PbNbF6 (Fm-3m), (110) surface, 9.4 Å film by r2SCAN -> surface energy 0.21 J m-2
HfLi2Pb2Rh2Ti (No. 115) by PBEsol+SOC -> excess enthalpy over a mechanical mixture of F-43m LiHfRhPb and F-43m LiTiRhPb 2.647 meV/atom
(110)-oriented zircon-type O4VYb surface, slab thickness = 9.9 Å by MS-PBEl (remark: doubtful; 4f levels left out) -> ionization energy 7.69 eV
V (Fd-3m) by HSE06 -> calculated band gap Eg 0.00 eV; vs measured: V (Im-3m): band gap = 0 eV (a metal, no gap)
In2N2Sr (No. 194), In_Sr[0], vs. pure elements, 40 atoms/cell by PET-OMat-S+D3(BJ) (machine-learned potential) -> formation energy E_f 3.11 eV
(001)-oriented Fe5Mn2 surface (No. 2), slab thickness = 12.3 Å by r2SCAN -> surface energy 2.03 J m-2
Ca4Ni4OF23 (P1) by r2SCAN (remark: doubtful) -> calculated largest Eg near the Fermi energy 1.297 eV, calculated occupied-unoccupied gap 1.297 eV
AuInYb (No. 189) by PBEsol -> volume per atom 22.3 A^3/atom; vs measured: volume = 23.02 Å³/atom (diffraction)
CaPtGa2, (010) film, about 10 Å thick by HSE06 -> calculated band gap Eg 0.00 eV
Au4BiIn (No. 63), Pb_In, 12.5% Pb doping by r2SCAN -> cell parameter a 3.887 Å, unit-cell edge length b 18.87 Å, cell length c 6.958 Å, average distance from the impurity site to the 6 nearest atoms 2.990 Å, lattice volume change on a per-atom basis 0.561 %
Ca3O8V2 (No. 12) by LDA -> calculated largest Eg near the Fermi energy 3.409 eV, calculated occupied-unoccupied gap 3.409 eV; vs measured: Ca3O8V2 (R3c): band gap = 3.55 eV (powder, UV-vis diffuse reflectance)
Cd2GaLiTe4 (No. 121) by r2SCAN -> ΔHf -0.66 eV per atom